Simulation summary

hexagonal MgCN2 (magnesium cyanamide) (P6_3/mmc, no. 194); r2SCAN+rVV10; computed band gap: 4.1 eV
monoclinic Sn3MoO6 (P2_1/c, no. 14); r2SCAN+rVV10; volume: 15 Å³/atom
Ti2TcAl (Fm-3m); DFT-r2SCAN; energy of formation: -0.5 eV/atom
Ga2TeF4 (P4/nmm); r2SCAN+rVV10; volume: 18 Å³/atom
rhombohedral Sn2V3S6 (R-3, no. 148); DFT-r2SCAN; volume: 20 Å³/atom
orthorhombic SrCu2O3 (Cmmm, no. 65); PBEsol+DMFT at 600 K; magnetic ions' share of the states at the poorer edge of the gap by DMFT, taken as 0 if there is no gap or a wide band sets it: 62 %
Na2HfS3 (C2/m); DFT-r2SCAN; bulk modulus: 48 GPa
Ca2GaSnN3 (Pnma); DFT-r2SCAN; computed band gap: 2.0 eV
cubic Co3Si (Fm-3m, no. 225), (110)-oriented surface; DFT-r2SCAN; surface energy: 2.1 J/m2
CuAlN (I-42d); DFT-HSE06; computed band gap: 0.0 eV
orthorhombic ScVCoB6 (Pmma, no. 51); the RPA on the bulk modulus (on r2SCAN's orbitals); bulk modulus by the RPA: 237 GPa
tetragonal HoVO4 (holmium orthovanadate) (P4/nbm, no. 125); DFT-r2SCAN; bulk modulus: 161 GPa; vs experiment: HoVO4 (I41/amd): bulk modulus 143 GPa (powder, high-pressure X-ray diffraction in argon)
Cr5B4 (Cmcm); DFT-r2SCAN; energy of formation: -0.2 eV/atom
AuSbO (P-1); r2SCAN+rVV10; energy of formation: -0.7 eV/atom
LiGd4H3Br8 (Pm); DFT-r2SCAN; energy of formation: -1.7 eV/atom
monoclinic ScRu3Au (P2_1/c, no. 14); DFT-r2SCAN; density: 11.55 g/cm³; energy above competing phases: 60 meV/atom; cohesive energy: 5.60 eV/atom; states at Fermi level: 0.65 per eV per atom